Calculated properties

Formula  Symmetry  System  Method  Remark  Result  experimental value
F₆GaK₂Li  Fm-3m, no. 225  -  HSE06  -  a 8.006 Å; density ρ 3.480 g/cm^3; average nearest-neighbor distance ⟨dNN⟩ 2.112 Å; minimum first-shell coordination distance d_min of Li 2.095 Å; maximum distance from Li to its first-shell neighbors 2.095 Å  a = 7.97 Å (powder X-ray diffraction)
BaIrO₆Pt  P312, no. 149  -  MACE-MPA-0 (machine-learned potential)  -  VRH shear modulus G 29.21 GPa; isotropic Young's modulus in the Voigt–Reuss–Hill (VRH) scheme 78.92 GPa; elastic stiffness c11 147.9 GPa; elastic stiffness c12 84.97 GPa; elastic stiffness c13 57.71 GPa; elastic stiffness c33 113.7 GPa  -
N₄RuTi₂W  P-6m2, no. 187  -  SevenNet-l3i5 (machine-learned potential)  -  V/N 10.5 Å^3/atom  -
Ag₄Cu₃Ir  C2/m, no. 12  -  r2SCAN  -  average DOS within approximately ±0.2 eV of the Fermi level 0.375 states/eV per atom  -
AlCl₃ (aluminium trichloride)  P2₁/c, no. 14  external pressure of 8 GPa  GLLB-SC  -  theoretical minimum direct band gap 7.181 eV  -
Ba2PrRuO6  P4/mmm  -  PBEsol  -  a 5.896 Å; unit cell dimension c 4.179 Å; density ρ 7.002 g/cm^3; average nearest-neighbor distance ⟨dNN⟩ 2.204 Å; minimum first-shell coordination distance d_min of Ru 1.975 Å; maximum distance from Ru to its first-shell neighbors 2.089 Å  -
C₁₈H₁₂N₄  P-1, no. 2  ε_biax = +3% in the (001) plane  non-SCC DFTB+LJ (tight binding)  -  theoretical minimum direct band gap 2.180 eV  -
IrNi₅  C2/m, no. 12  -  r2SCAN  doubtful  V/N 11.3 Å^3/atom  -